* ordered In₁.₅Al₀.₅TiSe₅ [Cm]: G0W0 from r2SCAN onset of fast impact ionization (II) by conduction electrons in one-shot GW 4.6 eV, onset of fast hole impact ionization (II) in one-shot GW 2.8 eV, hot-electron lifetime 15 eV above the conduction band edge (G0W0) 0.52 fs, calculated G₀W₀ QP energy gap taken as input to the ionization rates 1.37 eV
* K₂MgTiSi₂ [P4̄m2]: G0W0 from r2SCAN onset of fast impact ionization (II) by conduction electrons in one-shot GW 1.8 eV, calculated G₀W₀ QP energy gap taken as input to the ionization rates 0.83 eV, onset of fast hole impact ionization (II) in one-shot GW 1.6 eV, hot-electron lifetime 15 eV above the conduction band edge (G0W0) 0.31 fs
* Ba₆Sn₂NBr [R3̄]: G0W0 from r2SCAN onset of fast impact ionization (II) by conduction electrons in one-shot GW 2.1 eV, calculated G₀W₀ QP energy gap taken as input to the ionization rates 0.89 eV, onset of fast hole impact ionization (II) in one-shot GW 5.7 eV, hot-electron lifetime 15 eV above the conduction band edge (G0W0) 0.33 fs
* HfS₃ [P2₁/m]: G0W0 from r2SCAN onset of fast impact ionization (II) by conduction electrons in one-shot GW 6.5 eV, calculated G₀W₀ QP energy gap taken as input to the ionization rates 2.33 eV, onset of fast hole impact ionization (II) in one-shot GW 4.7 eV, hot-electron lifetime 15 eV above the conduction band edge (G0W0) 0.63 fs [measured: optical gap = 1.95 eV (ZrSe3 type, diffuse reflectance spectroscopy)]
* NaNbTe₂ [P6₃/mmc]: G0W0 from r2SCAN onset of fast impact ionization (II) by conduction electrons in one-shot GW 2.5 eV, calculated G₀W₀ QP energy gap taken as input to the ionization rates 0.83 eV, onset of fast hole impact ionization (II) in one-shot GW 3.3 eV, hot-electron lifetime 15 eV above the conduction band edge (G0W0) 0.44 fs
* Cs₄AgCdSnSb [Cm]: G0W0 from r2SCAN onset of fast impact ionization (II) by conduction electrons in one-shot GW 3.4 eV, onset of fast hole impact ionization (II) in one-shot GW 2.8 eV, hot-electron lifetime 15 eV above the conduction band edge (G0W0) 0.58 fs, calculated G₀W₀ QP energy gap taken as input to the ionization rates 1.15 eV
* CdZnInOF5 [Pna21]: G0W0 from r2SCAN onset of fast impact ionization (II) by conduction electrons in one-shot GW 13.9 eV, calculated G₀W₀ QP energy gap taken as input to the ionization rates 4.82 eV, onset of fast hole impact ionization (II) in one-shot GW 11.9 eV, hot-electron lifetime 15 eV above the conduction band edge (G0W0) 6.28 fs
* Cs₂HgGe [Cmcm]: G0W0 from r2SCAN onset of fast impact ionization (II) by conduction electrons in one-shot GW 2.6 eV, onset of fast hole impact ionization (II) in one-shot GW 1.5 eV, hot-electron lifetime 15 eV above the conduction band edge (G0W0) 0.56 fs, calculated G₀W₀ QP energy gap taken as input to the ionization rates 0.71 eV
* HfBr2 [P63/mmc]: G0W0 from r2SCAN onset of fast impact ionization (II) by conduction electrons in one-shot GW 3 eV, calculated G₀W₀ QP energy gap taken as input to the ionization rates 1.24 eV, onset of fast hole impact ionization (II) in one-shot GW 6.0 eV, hot-electron lifetime 15 eV above the conduction band edge (G0W0) 0.55 fs
* Li₂CdGeO₄ [Pmn2₁]: G0W0 from r2SCAN onset of fast impact ionization (II) by conduction electrons in one-shot GW 11.9 eV, calculated G₀W₀ QP energy gap taken as input to the ionization rates 5.06 eV, hot-electron lifetime 15 eV above the conduction band edge (G0W0) 3.19 fs
* MoSe₂ [P6₃/mmc]: G0W0 from r2SCAN onset of fast impact ionization (II) by conduction electrons in one-shot GW 3.8 eV, calculated G₀W₀ QP energy gap taken as input to the ionization rates 1.06 eV, onset of fast hole impact ionization (II) in one-shot GW 4.0 eV, hot-electron lifetime 15 eV above the conduction band edge (G0W0) 0.54 fs [measured: band gap = 1.09 eV (2H)]
* Zn₂AlPN₄ [Pmn2₁]: G0W0 from r2SCAN onset of fast impact ionization (II) by conduction electrons in one-shot GW 10.3 eV, calculated G₀W₀ QP energy gap taken as input to the ionization rates 4.58 eV, onset of fast hole impact ionization (II) in one-shot GW 8.8 eV, hot-electron lifetime 15 eV above the conduction band edge (G0W0) 1.47 fs